DFT results

Crystal	Symmetry	Case	experimental value	Theory	Remark	Result
ordered PtSe0.5Te0.5	-	2D slab	-	DFT-PBEsol	-	density of states N(E) averaged over approximately EF ± 0.2 eV 0.576 states/eV per atom
CuMnO2	P-1, no. 2	2.5 GPa	-	LAK	doubtful	directionally averaged hole effective mass (harmonic mean) 2.280 mₑ
AuAg3	Pmmn, no. 59	-1.2% strain applied along the [010] axis	-	DFT-PBEsol	-	lattice parameter along the a axis 2.849 Å; unit cell dimension b 9.318 Å; c 5.019 Å; density 12.98 g/cc; mean NN distance 2.849 Å; shortest center-to-vertex distance in the Ag coordination polyhedron 2.849 Å
Ag2ClBr	R-3m	-3% biaxial strain in the (0001) plane	-	PET-OMat-S (machine-learned potential)	-	strain energy Es 5.487 meV atom⁻¹; average in-plane stress (tensile positive) -1.238 GPa
Sr2TiRuO6	P4/mmm, no. 123	-	-	DFT-PBEsol	doubtful	magnetic moment per atom 0.07 μB/atom
GeTe	-	2D slab	-	DFT-PBE	-	ionization potential 4.24 eV
Sr2MnSi2O8	P4bm	-	-	DFT-r2SCAN	-	maximum local spin moment 2.670 μ_B
In2GaAlSe6	-	2D slab	-	DFT-PBE	-	electron effective mass 0.32 mₑ
KCrH3	Pm-3m	-	-	DFT-PBEsol	doubtful	density of states N(E) averaged over approximately EF ± 0.2 eV 0.121 states/eV per atom; spin polarization near the Fermi level 92.04 %
SrPbTi2O6	I-42m, no. 121	ε_biax = +2.25% in the (110) plane, all other strains zero	-	DFT-PBE	-	mean NN distance 2.147 Å; shortest center-to-vertex distance in the Ti coordination polyhedron 1.979 Å; longest Ti bond length in the first coordination shell 2.029 Å
WNbC	P3m1, no. 156	-	-	DFT-r2SCAN	-	density of states N(E) averaged over approximately EF ± 0.2 eV 0.350 states/eV per atom; average vF 6.581 10⁵ m/s
cinnabar-type HgTe	-	-	HgTe (F-43m): shear modulus = 14.7 GPa, Young's modulus = 39.4 GPa (290 K, Hill average from single-crystal stiffnesses)	DFT-PBEsol	-	GH 14.95 GPa; modulus of elasticity (Hill average) 38.75 GPa; elastic stiffness constant C11 48.08 GPa; elastic stiffness constant C12 16.47 GPa; elastic stiffness constant C13 25.82 GPa
InAl2Sb3	I-4m2, no. 119	-	-	PBE0@PBE	-	calculated lowest direct bandgap 2.063 eV
Hg2In2O5	-	2D slab	-	DFT-PBEsol	-	mean NN distance 2.258 Å; thickness excluding van der Waals radii 10.24 Å; lattice parameter along the a axis 3.340 Å; mean bond length between the Hg site and its 6 nearest neighbours 2.423 Å
fergusonite YNbO4	C2/c, no. 15	-2.4% strain applied along the [100] axis	-	DFT-PBEsol	-	longest O bond length in the first coordination shell 1.945 Å; average lateral strain 0.811 %
L12 MnPt3	Pm-3m, no. 221	FM	MnPt3 (Cu3Au type, Pm-3m): saturation moment per atom = 1.01 μB (0 K, ordered state)	DFT-PBEsol	-	magnetic moment per atom 1.04 μB/atom
Ga2NP	P3m1, no. 156	+3% equibiaxial strain in (0001)	-	DFT-PBE	-	cell volume per atom 16.9 Å³ per atom
rhombohedral quadruple perovskite Mn7HgO12	-	-	-	DFT-r2SCAN	-	maximum local spin moment 3.860 μ_B
AgNiCu2	P4mm, no. 99	-	-	EAM (force field)	-	GH 29.14 GPa; modulus of elasticity (Hill average) 80.49 GPa; elastic stiffness constant C11 150.1 GPa; elastic stiffness constant C12 71.74 GPa; elastic stiffness constant C13 111.9 GPa; elastic stiffness constant C33 143.0 GPa
double perovskite Cs2AgInF6	Fm-3m, no. 225	-	-	DFT-PBEsol	-	electron effective mass 0.42 mₑ
Cr3Fe2NiC	Fd-3m, no. 227	-	-	DFT-PBE	-	lattice parameter along the a axis 10.58 Å
YSc2In2N5	R-3m, no. 166	-	-	DFT-PBE	-	directionally averaged hole effective mass (harmonic mean) 0.424 mₑ
NaGeNO	Pca2_1, no. 29	strained +1.5% in shear between [001] and [010]	-	DFT-r2SCAN	-	calculated lowest direct bandgap 3.503 eV
GaP	R-3m, no. 166	12 GPa	GaP (F-43m) at ambient pressure: volume = 20.24 Å³/atom (diffraction)	r²SCAN+D3(BJ)	-	cell volume per atom 18.2 Å³ per atom
NiBi2SnO6	Cm, no. 8	-	-	r²SCAN+rVV10	not the ground state; doubtful: it includes the strain energy of another functional's geometry	formation energy -1.41 eV/atom
TiV2NbO8	Pm	-	-	DFT-PBEsol	-	cell volume per atom 16.4 Å³ per atom
CuO	P4_2/mmc, no. 131	ε_biax = +1.6% in the (001) plane, all other strains zero	-	DFT-PBE	-	density of states N(E) averaged over approximately EF ± 0.2 eV 0.557 states/eV per atom; average vF 2.983 10⁵ m/s; strain energy Es 3.338 meV atom⁻¹; average in-plane stress (tensile positive) 4.104 GPa
RuNi2Ge	Fm-3m, no. 225	-	-	MACE-MPA-0 (machine-learned potential)	-	cell volume per atom 12.6 Å³ per atom
In3GaAlAs5	Cm	-	-	revPBE+D3(BJ)	doubtful: it includes the strain energy of another functional's geometry	formation energy -0.19 eV/atom
CdS	P-6m2, no. 187	-	-	DFT (LDA)	doubtful: it includes the strain energy of another functional's geometry	total energy per atom referenced to the wurtzite (B4) structure 288.4 meV atom⁻¹
CoGe	R-3m, no. 166	+1% equibiaxial strain in (11-20)	-	rev-vdW-DF2	-	density of states N(E) averaged over approximately EF ± 0.2 eV 0.848 states/eV per atom; average vF 3.425 10⁵ m/s; spin polarization near the Fermi level -19.42 %; maximum local spin moment 0.266 μ_B
Cu	Fm-3m	+1% biaxial strain in the (001) plane	-	DFT-PBEsol	doubtful	average in-plane stress (tensile positive) 1.561 GPa